Computed values

PBEsol run on Br2 Cl1 I1 Li4 (#82) finished: orientationally averaged electronic relative permittivity εr,∞ = 2.929, directionally averaged long-wavelength refractive index = 1.712, signed birefringence (nε − nω) = 0.000
r²SCAN run on Cd2HfSnO6 (R3), +3% biaxial strain in the (0001) plane, other dimensions held finished: mean NN distance = 2.130 Å, shortest Cd nearest-neighbour distance = 2.283 Å, d_max from Cd to its first coordination shell = 2.296 Å
PBEsol run on SrCa3O8 (P2) finished: bulk modulus = 90 GPa
rVV10 run on Ca3 Cl2 I1 In3 S3 (#8) finished: ΔHf = -1.62 eV per atom
rSCAN run on Be1 Ge1 K2 Te4 (#82), +3% (001) biaxial strain, out-of-plane dimension fixed finished: computed lowest direct bandgap = 1.624 eV
HSEsol run on Nb1 O6 Sr2 Ti1 (#87), +3% axial strain along [110] at fixed cross-section finished: computed electronic band gap = 0.00 eV
HSE06 run on Mg1 S4 W1 (#13), (100) plane strained biaxially by -3% finished: volume = 19.8 Å³/atom
HSE06 run on Mg1 Pt2 Ta1 (#123) finished: volume = 15.8 Å³/atom
PBEsol0 run on Ba1 Ca2 O1 Sb2 Sr1 (#107) (remark: without LO-TO splitting) finished: ω_max(Γ) = 310 1/cm
PBEsol run on NiAs-type aluminum arsenide, (0001) plane strained biaxially by +1.2% finished: density of states within about 0.2 eV of the Fermi energy = 0.184 states/eV per atom, average Fermi velocity = 7.148 10⁵ m/s, E(ε) − E(0) = 1.758 meV atom⁻¹, average in-plane stress (tensile positive) = 1.575 GPa
HSE06 run on Ag1 Cu1 Fr1 Po2 (#119) finished: bulk modulus = 21 GPa
HISS run on Pd5Sn (C2/m) finished: density of states within about 0.2 eV of the Fermi energy = 0.307 states/eV per atom
SevenNet-l3i5 (machine-learned potential) run on MgSnS2 (P3m1) finished: bulk modulus = 41 GPa
B3LYP run on Cd4 Hg1 Te6 Zn1 (#156) finished: computed lowest direct bandgap = 1.104 eV
r2SCAN+rVV10 run on rhombohedral graphite (C) (R-3m) finished: volume = 8.7 Å³/atom [measured: volume 8.74 Å³/atom (diffraction)]
r²SCAN run on Ag4TiTe3S (Cm) finished: volume = 27.5 Å³/atom
SevenNet-l3i5 (machine-learned potential) run on Ag1 Al1 Ta2 (#139) finished: polycrystalline shear modulus in the Voigt-Reuss-Hill approximation = 39.90 GPa, modulus of elasticity (Hill average) = 111.3 GPa, elastic stiffness c11 = 202.5 GPa, elastic stiffness c12 = 179.2 GPa, elastic stiffness c13 = 148.5 GPa, elastic stiffness c33 = 235.0 GPa
HSE06 run on β-NbNO, (010) plane strained biaxially by +1% finished: volume = 10.7 Å³/atom [measured: unstrained NbNO (P21/c): volume 10.65 Å³/atom (diffraction)]
PBEsol run on Pd2 Si2 Ta1 Ti1 (#38), at the lattice parameters of TiTaNi₂Si₂ finished: lowest optical phonon frequency at Γ (imaginary shown as negative) = 118.7 1/cm
HSE06 run on Nb1 Ni1 Ti2 (#123) finished: computed electronic band gap = 0.00 eV
r2SCAN+D3(BJ) run on Au6 Hg2 Pt3 Zn1 (#35) finished: volume = 16.9 Å³/atom
LDA run on As1 Cu2 P1 Si2 Zr2 (#99) finished: density of states within about 0.2 eV of the Fermi energy = 0.182 states/eV per atom
LDA run on CuAu-ordered copper aluminum diselenide (#115) (remark: without LO-TO splitting) finished: ω_max(Γ) = 381 1/cm
r²SCAN run on copper germanide (Cu₃Ge) (#221) finished: volume = 12.4 Å³/atom